* MgGeO3 (C2/m, no. 12): DD-RSH-CAM with spin-orbit coupling calculated minimum direct energy gap less the fundamental gap with the dielectric-dependent range-separated hybrid DD-RSH-CAM 0.04 eV
* Mg3NbO5 (P1, no. 1): DFT (r2SCAN) ρ 4.39 g/cc, E_hull (compound itself excluded from the hull) 38 meV atom⁻¹, energy of cohesion 5.77 eV/atom
* NiN2O2F4 (C2/m, no. 12): hybrid DFT (HSE06) calculated energy gap 2.46 eV
* HgFeMoO4 (I-4m2, no. 119): r2SCAN+U maximum local magnetic moment 3.34 μB, volume magnetization μ0M 0.00 T, energy of the lowest non-ferromagnetic order relative to the ferromagnetic state -6 meV per magnetic atom
* CsBaBi (P4/nmm, no. 129): r2SCAN+rVV10 net spin moment 0.00 μB/atom
* Sc3Zr4S7 (P-6, no. 174): r2SCAN+rVV10 net spin moment 0.00 μB/atom
* ReO2 (Pbcn): r2SCAN+rVV10 formation energy per atom -1.70 eV/atom [expt.: formation enthalpy -445.2 kJ/mol (at 298 K, by a solid-electrolyte electrochemical cell)]
* BiScO2 (P63/mmc, no. 194): r2SCAN+rVV10 ρ 7.52 g/cc, E_hull (compound itself excluded from the hull) 127 meV atom⁻¹, energy of cohesion 5.71 eV/atom, DOS at the Fermi level 0.11 per eV per atom
* Mn3B2 (Cmmm, no. 65): DFT (r2SCAN) net spin moment 0.00 μB/atom
* BaCa2MnPHF4 (R3m, no. 160): DFT (r2SCAN) ρ 3.80 g/cc, energy of cohesion 4.68 eV/atom
* Mg2MoO4 (Fd-3m): DFT (r2SCAN) atomic volume 11.1 A^3/atom
* IrTaO5 (P-1): r2SCAN+rVV10 ρ 9.63 g/cc, E_hull (compound itself excluded from the hull) 75 meV atom⁻¹, energy of cohesion 6.23 eV/atom
* c-In2O3, non-spin-polarized: DFT (r2SCAN) ρ 7.04 g/cc, energy of cohesion 4.51 eV/atom [expt.: In2O3 (Ia-3): cohesive energy 4.49 eV per atom; In2O3 (bcc, Ia-3): density 7.18 g/cm³]
* TaV3O8 (C2, no. 5): r2SCAN+U atomic volume 10.5 A^3/atom
* CoPd6PtSi4 (P-62m, no. 189): DFT (r2SCAN) formation energy per atom -0.60 eV/atom
* NiZrO3 (Cmcm, no. 63): r2SCAN+U maximum local magnetic moment 1.66 μB, volume magnetization μ0M 0.00 T, energy of the lowest non-ferromagnetic order relative to the ferromagnetic state -0.9 meV per magnetic atom
* alpha-Ga2O3: r2SCAN+rVV10 atomic volume 9.6 A^3/atom [expt.: Ga2O3 (C2/m): volume 10.44 Å³/atom (273 K, diffraction)]
* Sr2YAlO5 (Pbcm, no. 57): r2SCAN+rVV10 ρ 5.13 g/cc, E_hull (compound itself excluded from the hull) 8 meV atom⁻¹, energy of cohesion 6.34 eV/atom
* Be2GeO4 (I-42d, no. 122), (110) slab: DFT (r2SCAN) E_vac − E_VBM 8.84 eV
* Rb2AuBi (Cmcm): r2SCAN+rVV10 net spin moment 0.00 μB/atom
* MnGeTeO6 (Pna21, no. 33): r2SCAN+U+rVV10 maximum local magnetic moment 4.00 μB, volume magnetization μ0M 0.00 T, energy of the lowest non-ferromagnetic order relative to the ferromagnetic state -8 meV per magnetic atom
* BiAuO(SO4) (P-1): r2SCAN+rVV10 formation energy per atom -1.12 eV/atom
* BaFeTe3 (Aea2, no. 41): r2SCAN+rVV10 calculated Eg^dir 0.64 eV
* TiAuP (Pnma): r2SCAN+rVV10 atomic volume 16.1 A^3/atom
* Ta2Ni4Ir3Se (Cmmm, no. 65): r2SCAN+rVV10 ρ 15.28 g/cc, E_hull (compound itself excluded from the hull) 379 meV atom⁻¹, energy of cohesion 6.33 eV/atom, DOS at the Fermi level 0.81 per eV per atom
* YCu3O3 (R-3c, no. 167): DFT (r2SCAN) atomic volume 12.9 A^3/atom
* W3O5 (P-1, no. 2): DFT (r2SCAN) atomic volume 12.5 A^3/atom
* SrAgNbO4 (Imma, no. 74): DFT (r2SCAN) formation energy per atom -2.51 eV/atom
* V3Ni2Si (Fd-3m, no. 227): DFT (PBEsol) net spin moment 0.00 μB/atom
* SrZr2N2S2 (Amm2): DFT (r2SCAN) net spin moment 0.00 μB/atom
* NiGe2O5 (P-1, no. 2): r2SCAN+U maximum local magnetic moment 1.69 μB, volume magnetization μ0M 0.00 T, energy of the lowest non-ferromagnetic order relative to the ferromagnetic state -11 meV per magnetic atom
* MnMoO4 (Cc, no. 9): r2SCAN+U atomic volume 12.0 A^3/atom [expt.: MnMoO4 (C2/m): volume 14.23 Å³/atom (diffraction)]